DFT results

| compound | symmetry | case | method | remark | result | lab value |
|---|---|---|---|---|---|---|
| Ca-Zn-Ga compound Ca2ZnGa6 | No. 12 | (110) surface plane, 20.1 Å thick | HISS | doubtful: it includes the strain energy of another functional's geometry | surface energy 0.8 J/m² | - |
| rubidium potassium palladium fluoride Rb2KPdF6 | No. 87 | neutral Rb vacancy defect (Vac_Rb), calculated in a cell of 30 atoms | GGA-PBEsol | - | density of states within about 0.4 eV of the Fermi level 0.374 states/eV per atom | - |
| Y-Rh-Pd-In compound Y3Rh2PdIn3 | No. 189 | - | PET-MAD-S 1.6 (machine-learned potential) | - | volume 21 Å³ per atom | - |
| molybdenum nickel silicide MoNi2Si2 | No. 127 | Sb-on-Si substitution (Sb_Si), 1 out of 12 | HSE | - | density of states within about 0.4 eV of the Fermi level 0.182 states/eV per atom | - |
| sillimanite (Al2SiO5) | - | vanadium-on-Si substitution, 1 out of 4 | HISS | doubtful | calculated widest gap near the Fermi level 4.357 eV | undoped Al2SiO5 (Pnma): band gap = 9.1 eV (single crystal, XPS valence edge plus core-level electron energy loss onset) |
| BiIn3Sb2Te9 | No. 8 | nanosheet, number of layers: 1 | rVV10 | doubtful | ionization potential 5.3 eV | - |
| sodium silver chloride Na4AgCl5 | No. 166 | (11-20) surface plane, 7.9 Å thick | TASK | - | calculated smallest direct gap 4.737 eV | - |
| InAl4P5 | I-4m2 | Cd substituting for In, 1 in 5 | HSE | - | calculated widest gap near the Fermi level 1.920 eV; calculated gap between filled and empty levels 0.000 eV; net spin moment of the cell 1 μB; largest spin moment on one atom 0.086 μB | - |
| gallium aluminum nitride Ga2Al3N5 | No. 119 | neutral Ga vacancy defect (Vac_Ga), calculated in a cell of 50 atoms | GGA-PBEsol | - | net spin moment of the cell 3 μB; largest spin moment on one atom 0.502 μB | - |
| CaYO2Cl | No. 12 | (010) surface plane, 5.9 Å thick | HISS | - | ionization potential 6.5 eV | - |
| delafossite PdCoO2 | - | Rh-on-Pd substitution (Rh_Pd), 25% Rh substitution | N12 | - | density of states within about 0.4 eV of the Fermi level 0.432 states/eV per atom | - |
| sodium titanium oxide Na2TiO3 | No. 15 | (001) surface plane, 10.0 Å thick | DFT-LDA | - | electron affinity 2.0 eV | - |
| Co2AsTe2 | - | Sn-on-As substitution (Sn_As) in a sheet, 1 out of 7 | mBEEF | - | density of states within about 0.4 eV of the Fermi level 0.373 states/eV per atom | - |
| MgPb2S2Se | No. 139 | neutral Pb self-interstitial (Pb_i), calculated in a cell of 30 atoms | BEEF-vdW | - | calculated widest gap near the Fermi level 0.539 eV; calculated gap between filled and empty levels 0.435 eV | - |
| zirconium vanadium oxide ZrVO4 | No. 12 | F-on-O substitution (F_O) (site 2 of 4), 4.17% F substitution | GGA-PBEsol | - | net spin moment of the cell 7 μB; largest spin moment on one atom 1.346 μB | - |
| Al7As4Sb3 | No. 44 | neutral Al vacancy defect (Vac_Al) (site 1 of 4), calculated in a cell of 28 atoms | HISS | - | calculated widest gap near the Fermi level 0.899 eV; calculated gap between filled and empty levels 0.000 eV; net spin moment of the cell 1 μB; largest spin moment on one atom 0.327 μB | Al7As4Sb3 (alloy, F-43m): band gap = 1.64 eV (film, photocurrent spectrum) |
| Y-Pd-Ga compound Y2PdGa | No. 225 | neutral Pd vacancy defect (Vac_Pd), calculated in a cell of 32 atoms | HISS | - | density of states within about 0.4 eV of the Fermi level 0.441 states/eV per atom | - |
| Ti-Ru-Al compound TiRu3Al2 | No. 65 | - | r²SCAN | - | volume 14 Å³ per atom | - |
| Y6RhZn5 | Cmmm | - | GGA-PBEsol | - | density of states within about 0.4 eV of the Fermi level 0.692 states/eV per atom; shear modulus (Hill average) 36.14 GPa; Young's modulus (Hill average) 93.27 GPa; Poisson's ratio (Hill average) 0.290; longitudinal speed of sound in a polycrystal 4.424 km/s; transverse speed of sound in a polycrystal 2.404 km/s | - |
| La8Sn5Te | I-4 | neutral La vacancy (site 1 of 2), 28-atom cell, from the pure elements | r2SCAN+SOC | doubtful: it includes the strain energy of another functional's geometry | formation energy 2.1 eV | - |
| calcium platinum silicide CaPt3Si | No. 107 | - | r²SCAN | - | lattice constant a 4.051 Å; lattice constant c 10.84 Å | - |
| wolframite-type InNbO4 | - | Si-on-In substitution (Si_In), 1 out of 4 | HSE | doubtful: a hybrid seldom loses a moment, so this one has probably kept a false state from its start | calculated widest gap near the Fermi level 4.301 eV; calculated gap between filled and empty levels 0.000 eV; net spin moment of the cell 0.001 μB; largest spin moment on one atom 0.007 μB | - |
| vanadium oxide VO2 | No. 87 | (100) surface plane, 10.0 Å thick | DFT-LDA | - | work function 5.7 eV | VO2 (P21/c): work function = 4.81 eV |
| Np-Pt compound NpPt3 | No. 194 | neutral Np vacancy defect (Vac_Np) (site 1 of 2), calculated in a cell of 32 atoms | PBEsol+D3(BJ)-ATM | - | density of states within about 0.4 eV of the Fermi level 1.896 states/eV per atom; spin polarisation near the Fermi level 83.63 %; net spin moment of the cell 19.23 μB; largest spin moment on one atom 2.921 μB | - |